First-principles data

1. Mg3BN3 (space group P4/mmm), at 10 GPa: HSE06 theoretical smallest direct gap 1.557 eV
2. Ir4BiSb3P4 (space group P1): PBEsol (remark: doubtful) mean electronic relative permittivity 21.46, long-wavelength refractive index (mean over directions) 4.633
3. 2H-tungsten diselenide: r2SCAN+rVV10 lattice constant a 3.300 Å, lattice constant c 13.15 Å, density 9.153 g/cm³, mean distance to the nearest neighbour 2.531 Å, shortest distance from Se to its first shell of neighbours 2.531 Å, longest distance from Se to its first shell of neighbours 2.531 Å; vs experiment: a = 3.29, c = 12.97 Å (diffraction), density = 9 g/cm³ (hexagonal)
4. NaIn2GaI4 (space group P2/m), -1.5% uniaxial strain along [001]: rev-vdW-DF2 volume 38.4 Å³/atom